1. CuAgIrBr6 (R3), -1.2% biaxial strain in the (0001) plane: optPBE-vdW (remark: doubtful: the smearing may have much effect on the result) spin polarization around the Fermi energy -41.06 %, largest on-site spin moment 0.310 Bohr magnetons
2. VMo3 (Fm-3m), at 5 GPa: HSE DOS near E_F (about ±0.2 eV) 0.425 states/eV per atom, average v_F 8.147 10⁵ m/s, G_H 123.8 GPa, E_Hill 325.6 GPa, elastic stiffness c11 535.6 GPa, elastic stiffness c12 172.3 GPa
3. La2Lu2SiGeO (Cmmm): r2SCAN+rVV10 average volume per atom 22.9 Å3/atom
4. AuCu3-type UAl3: SevenNet-0 (machine-learned potential) bulk modulus K 98 GPa
5. Cu3AgNb4O12 (P1), at 2.5 GPa: r²SCAN (remark: doubtful) direction-averaged hole mass m_h (harmonic mean) 2.539 m₀
6. LaGeBi2 (P4/mmm): LDA elastic stiffness c44 36.97 GPa, VRH Poisson's ratio 0.310, polycrystalline longitudinal elastic wave velocity v_l 3.277 km/s, transverse acoustic velocity v_T in polycrystalline form 1.719 km/s, Debye temperature derived from elastic moduli 191.5 K
7. Ga2CrTeO8 (Cmmm), -2.4% biaxial strain in the (001) plane: GGA-PBEsol DOS near E_F (about ±0.4 eV) 0.177 states/eV per atom, spin polarization around the Fermi energy 86.84 %, largest on-site spin moment 1.947 Bohr magnetons, mean in-plane stress σ_∥ (positive = tensile) -9.262 GPa
8. CoNiAgSb4 (C2/m), +1% biaxial strain in the (010) plane, other dimensions held: r²SCAN average distance from each atom to its closest neighbor 2.654 angstrom, shortest bond length from Co to its first coordination sphere 2.584 angstrom, maximum first-shell Co–neighbour separation r_max 2.859 angstrom
9. Ti2CrMo (P4/mmm), on the lattice of V2CrMo: rMS-RPBEl magnetic moment 0.53 μ_B/atom
10. In6AsSb5 (Pmm2): vdW-DF (remark: doubtful: it includes the strain energy of another functional's geometry) E_f -0.12 eV/atom
11. WGaCl6 (F-43m): r²SCAN DOS near E_F (about ±0.2 eV) 1.004 states/eV per atom
12. Cu3NS4 (I-42m): r²SCAN average volume per atom 15.6 Å3/atom
13. Ba2OTe (P4/nmm), -2% biaxial strain in the (001) plane: HSE lattice parameter a 4.958 angstrom, c 10.13 angstrom, mass density 5.581 g/cm³, average distance from each atom to its closest neighbor 2.764 angstrom, shortest bond length from Ba to its first coordination sphere 2.445 angstrom, maximum first-shell Ba–neighbour separation r_max 2.643 angstrom [experiment: unstrained Ba2OTe (P4/nmm): a = 5.034, c = 9.944 Å (single crystal, 200 K, single-crystal X-ray diffraction)]
14. Cd3Hg2ZnTe6 (Cm): mBJ calculated smallest direct gap 1.092 eV
15. Cs2KRhF6 (Fm-3m): TPSSh calculated smallest direct gap 3.766 eV
16. MgIn2 (I4/mmm), +4.5% uniaxial strain along [110]: GGA-PBEsol mean lateral strain ε_lat -1.783 %